crystal & symmetry & system & theory & remark & result & lab value \\
\hline
GaScO3 & Cm & - & MACE-MPA-0 (machine-learned potential) & - & formation energy -2.8 eV/atom & - \\
MgZnO$_{2}$ & Pmn2$_{1}$ & - & PBEsol & - & volume 12 Å³/atom & - \\
BaAg$_{2}$GeSe$_{4}$ & I222 & - & r2SCAN+D3(BJ)-ATM & - & bulk modulus 40 GPa & - \\
AlB$_{2}$P$_{2}$Sb(11$\bar{2}$0) surface & P3m1 & film 7.2 angstroms in thickness & HSE06@PBE & - & electron affinity 4.2 eV & - \\
WCrAl$_{10}$ & P312 & Zn$_\text{Al}$ (site 2 of 5), 1-in-30 replacement & rev-vdW-DF2 & - & density of states within about 0.4 eV of the Fermi level 0.281 states/eV per atom & - \\
BiCuSeO & P4/nmm & - & PW91 & - & computed widest gap near the Fermi level 0.246 eV; computed gap between filled and empty levels 0.246 eV & band gap 0.8 eV (tetragonal ZrCuSiAs type, powder, 300 K, UV-Vis diffuse reflectance) \\
NiTeSe(11$\bar{2}$0) surface & P3m1 & film 7.4 angstroms in thickness & PBEsol & - & surface energy 0.8 J/m2 & - \\
GaAl$_{3}$As$_{4}$ & Pm & - & PBEsol & - & shear modulus (Hill average) 38.98 GPa; Young's modulus (Hill average) 98.99 GPa; Poisson's ratio (Hill average) 0.270; Vickers hardness (empirical estimate) 5.886 GPa; longitudinal speed of sound in a polycrystal 5.500 km/s; transverse speed of sound in a polycrystal 3.088 km/s & - \\
NaAgSc2TeSe3 & Pmmm & - & PET-MAD-S 1.6 (machine-learned potential) & - & shear modulus (Hill average) 39.67 GPa; Young's modulus (Hill average) 102.0 GPa; highest zone-centre vibration of the computed cell 276.5 cm⁻¹; Poisson's ratio (Hill average) 0.285; longitudinal speed of sound in a polycrystal 4.985 km/s; transverse speed of sound in a polycrystal 2.732 km/s & - \\
Si$_{7}$C$_{4}$Ge$_{3}$ & R3m & P$_\text{C}$ (site 4 of 4), doped with 25% phosphorus & PBE+D3(BJ) & - & density of states within about 0.4 eV of the Fermi level 0.273 states/eV per atom & - \\
Mo2CB & R-3m & neutral C interstitial, 28-atom cell, from the pure elements & r²SCAN & doubtful: it includes the strain energy of another functional's geometry & formation energy 2.0 eV & - \\
PdNiSi4 & R-3m & neutral C interstitial, 24-atom cell, from the pure elements & PBE & doubtful: it includes the strain energy of another functional's geometry & formation energy 2.8 eV & - \\
Hf$_{3}$NbC$_{4}$ & R$\bar{3}$m & neutral V$_\text{Nb}$, 32 atoms per supercell & r²SCAN & - & density of states within about 0.4 eV of the Fermi level 0.243 states/eV per atom & - \\
rock-salt LuBi(001) surface & - & film 15.3 angstroms in thickness & PBEsol & - & work function 4.1 eV & - \\
theta-Al$_{2}$O$_{3}$(001) surface & - & film 5.5 angstroms in thickness & PBEsol+D3 & - & computed smallest direct gap 2.897 eV & bulk Al2O3 (sapphire, R-3c): band gap 9.0 eV (300 K) \\
AlN(11$\bar{2}$0) surface & - & film 9.3 angstroms in thickness & r²SCAN & - & computed smallest direct gap 3.522 eV & bulk AlN (2H, P63mc): band gap 6.2 eV (direct) \\
AlIn$_{3}$P$_{2}$Sb$_{2}$ & Fmm2 & - & PBEsol & - & energy of mixing from In2PSb and Al2PSb in the P-4m2 structure 0.844 meV/atom & - \\
Ge$_{5}$C$_{3}$ & Cm & As$_\text{C}$ (site 2 of 3), doped with 11.1% arsenic & PBEsol & - & lattice constant a 11.03 Å; lattice constant b 3.423 Å; lattice constant c 6.495 Å; mean distance from the doped site to its nearest neighbour 2.023 Å; change in volume per atom 5.602 % & - \\
Mn$_{2}$FeCo$_{2}$Ni$_{7}$ & Pm & - & MACE-MPA-0 (machine-learned potential) & - & transverse speed of sound in a polycrystal 3.406 km/s; elastic Debye temperature 502.8 K & - \\
CdHgSe$_{2}$(11$\bar{2}$0) surface & P3m1 & film 6.5 angstroms in thickness & PBEsol & - & electron affinity 4.3 eV & - \\
Cs$_{2}$PbO$_{3}$ & Cmc2$_{1}$ & Sn$_\text{Pb}$, 1-in-6 replacement & HSE06@PBE & - & computed widest gap near the Fermi level 3.108 eV; computed gap between filled and empty levels 3.108 eV & - \\
Fe$_{2}$TeSO$_{8}$F$_{2}$ & C2 & - & PBEsol & not the ground state & longitudinal speed of sound in a polycrystal 4.617 km/s; transverse speed of sound in a polycrystal 2.812 km/s; elastic Debye temperature 394.2 K & - \\
Li$_{2}$GeO$_{3}$(100) surface & Cmc2$_{1}$ & film 9.6 angstroms in thickness & PBE & - & ionization energy 6.1 eV & - \\
Ga$_{4}$Al$_{2}$P$_{5}$Sb & P1 & neutral Sb$_\text{Ga}$ (site 2 of 4), 24-site supercell, all Δμ = 0 relative to the elemental phases & PBE & doubtful: it includes the strain energy of another functional's geometry & formation energy 3.1 eV & - \\